Simulation summary

Formula  Symmetry  Case  Theory  Lattice constant a [Å]  Lattice constant b [Å]  Lattice constant c [Å]  Density [g/cm³]  Mean distance to the nearest neighbour [Å]  Shortest distance from Sr to its first shell of neighbours [Å]  measured
Sr<sub>2</sub>CuO<sub>3</sub>  Immm  biaxial ε<sub>∥</sub> = +1.5%, (100) plane  r2SCAN  3.484  3.993  12.81  5.343  2.165  2.561  Sr2CuO3 (Immm): a = 3.503, b = 3.916, c = 12.716 Å (diffraction, on the paper's own axes)